DFT results

SrCuO2 in Cmcm; HISS; calculated electronic band gap 0.00 eV; vs experiment: optical gap = 1.42 eV (roughly, for light polarised along the Cu–O chains, at 300 K, by optical absorption and photoreflectance, on a single crystal)